DFT (PBE) gives PtAuIn$_{4}$ (space group No. 166) a lowest q = 0 optical phonon frequency ν$_{opt}$ (minus sign if imaginary) of 40.68 1/cm. DFT-LDA gives Sr$_{2}$TiCoO$_{6}$ (space group No. 123) (+1.5% [001] uniaxial strain) a density of states within about 0.2 eV of the Fermi energy of 0.461 states/eV per atom and a spin polarization P close to the Fermi level of -88.14 %. DFT (PBEsol) predicts that B$_{3}$AsSb$_{2}$ (space group No. 156) has a density ρ of 5.934 g/cm3, an avg. NN distance r$_{NN}$ of 2.165 angstrom, an a-axis length of 3.576 angstrom, a cell parameter along the c axis of 17.73 angstrom and a mean distance d$_{avg}$ of the 4 nearest atoms from the B site of 2.199 angstrom. PBE+D3 predicts that Ba3N (space group P63/mcm) has a density of states within about 0.2 eV of the Fermi energy of 0.712 states/eV per atom. TPSS gives ScV2N2I (space group P-6m2) a magnetic moment of 0.2 Bohr magnetons per atom. DFT (PBE) gives α-cristobalite GeO2 (space group P41212) (-0.8% biaxial strain in the (001) plane) an energy difference ΔE with respect to the unstrained lattice of 0.413 meV/atom and a direction-averaged in-plane stress σ$_{ip}$ (positive for tension) of -0.337 GPa. DFT (PBE) predicts that Ru3IrCo3 (space group P3m1) (-2% uniaxial strain along [0001]) has an average transverse strain of 0.499 %. DFT (PBE) predicts that Pt$_{2}$Ru$_{3}$ (space group No. 139) (+0.8% biaxial strain parallel to (001)) has an atomic volume of 15 A^3/atom. revPBE predicts that ScSnSe$_{2}$I (space group No. 119) (+1% [001] uniaxial strain) has an energy difference ΔE with respect to the unstrained lattice of 0.537 meV/atom and a σ$_{uniaxial}$ (tensile > 0) of 0.497 GPa. DFT-LDA gives GaGeSbTe$_{4}$ (space group No. 119) an atomic volume of 28 A^3/atom. DFT-LDA predicts that Ca$_{2}$TaSnO$_{6}$ (space group No. 123) (remark: doubtful: it includes the strain energy of another functional's geometry) has a formation energy per atom of -2.8 eV/atom. Measurements on unstrained MgSiN2 (wurtzite-derived orthorhombic, Pna21) find a highest zone-centre phonon of 1026 cm⁻¹ (powder, Raman). DFT (PBEsol) predicts that chalcopyrite MgSiN2 (space group I-42d) (-3.6% biaxial strain in the (001) plane) (remark: without LO-TO splitting) has a highest phonon wavenumber at q = 0 (without LO–TO splitting) of 880 1/cm. DFT-LDA predicts that ZrTi2CoSi4 (space group Pmm2) has a density of states within about 0.2 eV of the Fermi energy of 0.557 states/eV per atom. As measured, unstrained Ag5Pb2O6 (P-31m) has a volume of 15.03 Å³/atom (diffraction). DFT (PBE) predicts that Ag$_{5}$Pb$_{2}$O$_{6}$ (space group No. 162) (-0.5% biaxial strain parallel to (11$\bar{2}$0)) has an atomic volume of 16 A^3/atom. PET-OMat-S (machine-learned potential) gives AgIn (space group P4/mmm) (+1% biaxial strain in the (100) plane) an energy difference ΔE with respect to the unstrained lattice of 0.438 meV/atom and a direction-averaged in-plane stress σ$_{ip}$ (positive for tension) of 0.324 GPa. CHGNet 0.3.0 (machine-learned potential) predicts that Pb$_{2}$TiMnO$_{6}$ (space group No. 123) (-1.6% [110] uniaxial strain) has an atomic volume of 12 A^3/atom. DFT (PBE) gives Ni$_{3}$Ag$_{3}$Al$_{2}$ (space group No. 25) (-1% biaxial strain parallel to (001)) an a-axis length of 4.301 angstrom, a b-axis lattice constant of 5.467 angstrom, a cell parameter along the c axis of 4.793 angstrom, a density ρ of 8.159 g/cm3, an avg. NN distance r$_{NN}$ of 2.625 angstrom and a shortest Ni–neighbor distance in the first coordination shell of 2.554 angstrom. TPSS predicts that Ta$_{3}$WC$_{2}$ (space group No. 156) has a density of states within about 0.4 eV of the Fermi energy of 0.311 states/eV per atom. revTPSS gives YGa$_{2}$AlN$_{4}$ (space group No. 6) (remark: doubtful: it includes the strain energy of another functional's geometry) a formation energy per atom of -0.9 eV/atom. rev-vdW-DF2 predicts that LiBiO2 (space group P4mm) has a lowest q = 0 optical phonon frequency ν$_{opt}$ (minus sign if imaginary) of 216.2 1/cm. DFT (r2SCAN) predicts that VCoSi (space group No. 216) (remark: doubtful: it includes the strain energy of another functional's geometry) has a formation energy per atom of -0.5 eV/atom. MACE-MPA-0+D3(BJ) (machine-learned potential) gives InGaSSe (space group P-6m2) a formation energy per atom of -0.6 eV/atom. SevenNet-0+D3(BJ) (machine-learned potential) predicts that wurtzite CdSe (space group No. 186) (-0.75% biaxial strain parallel to (0001)) (remark: without LO-TO splitting) has a highest phonon wavenumber at q = 0 (without LO–TO splitting) of 182 1/cm. SevenNet-0 (machine-learned potential) gives TaZr$_{3}$C$_{2}$Ge$_{2}$ (space group No. 35) (remark: without LO-TO splitting) a highest phonon wavenumber at q = 0 (without LO–TO splitting) of 666 1/cm.